Calculated properties

Formula  Symmetry  System  Method  Result  expt.
LaInCN2O2  P3m1, no. 156  -  r2SCAN meta-GGA  static εr 17.0  -
Hf2V3Co  R-3m  -  DFT (PBEsol)  bulk modulus B0 178 GPa  -
SrN3Cl  P21/m, no. 11  -  HSE06 hybrid DFT  volume per atom 17.3 Å3/atom  -
NaBrF2  P63/mmc  at 4 GPa  HSE06 hybrid DFT  theoretical energy gap 2.92 eV  -
WC-type ZrSe  -  -  DFT-LDA  N(E) within ~0.2 eV of EF 0.105 states/eV per atom  -
AlZrZn2 intermetallic  Amm2, no. 38  -  DFT (PBEsol)  frequency of the lowest Γ-point optical mode (negative values denote imaginary frequencies) 65.68 1/cm  -
K3TaSeTe3  R3m, no. 160  +2.4% uniaxial deformation along [1-100]  TASK  theoretical minimum direct band gap 2.245 eV  -
TiNbAu intermetallic  P4/nmm, no. 129  +0.8% uniaxial deformation along [100]  r²SCAN+rVV10  N(E) within ~0.2 eV of EF 0.853 states/eV per atom; strain-induced change in total energy 0.381 meV atom⁻¹; axial stress under uniaxial loading (tensile positive) 1.012 GPa  -
M'-LuTaO4  P2/c, no. 13  (100) in-plane biaxial strain of +2.4%, no out-of-plane cell relaxation  DFT (PBEsol)  static εr 27.0  unstrained LuTaO4 (M'-type fergusonite, P2/a, P2/c): static permittivity 16.2 (ceramic, 300 K, infrared reflectivity fit)
CaZnGa3 intermetallic  I-4m2, no. 119  -  vdW-DF3-opt1  N(E) within ~0.2 eV of EF 0.215 states/eV per atom  -
LiK2BiBr6 (lithium potassium bismuth bromide)  R3, no. 146  -  WC  frequency of the lowest Γ-point optical mode (negative values denote imaginary frequencies) 25.97 1/cm  -
HfSnO4 (hafnium tin oxide)  Cmmm, no. 65  -  r2SCAN meta-GGA  volume per atom 12.3 Å3/atom  -